DFT results

tetragonal MgBeGe<sub>2</sub>P<sub>4</sub> (I-4, #82) by PBEsol => volume per atom 19.5 Å3/atom
cubic Au<sub>7</sub>Al (Fm-3m, #225) by PET-OMat-S (machine-learned potential) => volume per atom 17.6 Å3/atom
MnTa3B4 (Pmm2) by MACE-MPA-0 (machine-learned potential) => volume per atom 10.6 Å3/atom
monoclinic Cd<sub>6</sub>S<sub>4</sub>SeTe (Cm, #8) by PET-OMat-S (machine-learned potential) => volume per atom 28.3 Å3/atom
tetragonal SrMgPF (P4/nmm, #129) by rev-vdW-DF2 => volume per atom 19.7 Å3/atom
monoclinic C<sub>14</sub>H<sub>8</sub>Se<sub>2</sub> (P2<sub>1</sub>/c, #14), biaxial ε<sub>∥</sub> = +1%, (100) plane by r2SCAN+D3(BJ) => volume per atom 11.7 Å3/atom [observed: unstrained C14H8Se2 (P21/c): volume = 12.07 Å³/atom (298 K, diffraction)]
rhombohedral La<sub>2</sub>Co<sub>2</sub>Ge (R-3m, #166) by HSE06 => volume per atom 25.6 Å3/atom
MoAu5 (P-62m), +2% biaxial strain in the (0001) plane by HSE06 (remark: doubtful: the cells may be in different spin or electronic states, so their differences needn't come from the stated change) => volume per atom 17.7 Å3/atom
LaCoZn3 (Pm-3m), at 15 GPa by PET-OMat-S (machine-learned potential) => volume per atom 17.2 Å3/atom
tetragonal BaMgNi<sub>5</sub>P<sub>2</sub> (P4/mmm, #123), uniaxial strain ∥ [110]: +1% by PBEsol => volume per atom 15.2 Å3/atom
hexagonal Y<sub>3</sub>RhAgPdGa<sub>3</sub> (P-6, #174), uniaxial strain ∥ [11-20]: +0.75% by r2SCAN+D3(BJ) => volume per atom 19.5 Å3/atom
monoclinic Sc<sub>2</sub>Fe<sub>2</sub>CoAl (C2/m, #12), biaxial ε<sub>∥</sub> = +1%, (100) plane by SevenNet-l3i5 (machine-learned potential) => volume per atom 14.8 Å3/atom
Ag2CdSnSSe3 (Cm) by r²SCAN => volume per atom 27.1 Å3/atom
K2SBr3Cl3 (Fmm2) by LDA => volume per atom 25.1 Å3/atom
triclinic C<sub>18</sub>H<sub>4</sub>Cl<sub>4</sub>As<sub>4</sub>S<sub>4</sub> (P-1, #2), at a pressure of 0.5 GPa by r2SCAN+D3(BJ) => volume per atom 15.3 Å3/atom
orthorhombic TiNiSi<sub>3</sub> (Cmmm, #65) by HSE06 => volume per atom 14.0 Å3/atom
rhombohedral In<sub>2</sub>Ga<sub>3</sub>P<sub>4</sub>Sb (R3m, #160), uniaxial strain ∥ [11-20]: -1.5% by PBEsol => volume per atom 23.7 Å3/atom
orthorhombic NaBF<sub>4</sub> by MACE-MPA-0+D3(BJ) (machine-learned potential) => volume per atom 12.1 Å3/atom [observed: volume = 12.11 Å³/atom (diffraction)]
cubic VMnFeGa (F-43m, #216) by PBEsol => volume per atom 11.5 Å3/atom
Mo5Ga2C3 (R-3m) by PET-OMat-S (machine-learned potential) => volume per atom 12.8 Å3/atom
monoclinic AgHg<sub>2</sub>InS<sub>4</sub> (Cm, #8) by r²SCAN => volume per atom 25.4 Å3/atom
hexagonal SrAg<sub>4</sub>Zn (P-6m2, #187), biaxial ε<sub>∥</sub> = +3%, (0001) plane by HISS => volume per atom 22.6 Å3/atom
rhombohedral LaAlP<sub>2</sub>O<sub>6</sub> (R-3m, #166), at a pressure of 5 GPa by r2SCAN+D4 => volume per atom 11.0 Å3/atom
trigonal ScSn<sub>2</sub>N<sub>3</sub> (P-3m1, #164) by HSE03 => volume per atom 13.1 Å3/atom
trigonal Zr<sub>3</sub>Pt<sub>2</sub>S<sub>7</sub>Se<sub>3</sub> (P3m1, #156) by HSE06+D3 => volume per atom 22.1 Å3/atom
UCoAl (P-62m), +1.5% biaxial strain in the (0001) plane by PBEsol => volume per atom 16.2 Å3/atom
triclinic C<sub>18</sub>H<sub>10</sub>Cl<sub>2</sub>O<sub>2</sub>S<sub>2</sub> (P-1, #2), at a pressure of 1 GPa by HSE06+D3 => volume per atom 10.7 Å3/atom [observed: C18H10Cl2O2S2 (P-1) at ambient pressure: volume = 11.20 Å³/atom (130 K, diffraction)]
WMo2Co2 (I4mm) by EAM (force field) => volume per atom 14.2 Å3/atom
tetragonal CrFe<sub>5</sub>Al<sub>2</sub> (I4/mmm, #139), uniaxial strain ∥ [001]: -2.4% by PBEsol => volume per atom 10.9 Å3/atom
tetragonal Ta<sub>5</sub>Au<sub>3</sub> (P4/mmm, #123) by EAM (force field) (remark: doubtful: it relaxed to a cell whose proportions differ from the given one's by over 8%) => volume per atom 17.8 Å3/atom
stannite Cu<sub>2</sub>HgSiTe<sub>4</sub> by PBEsol => volume per atom 27.4 Å3/atom
Li2CdSiS2Se2 (Fmm2) by PBEsol => volume per atom 21.9 Å3/atom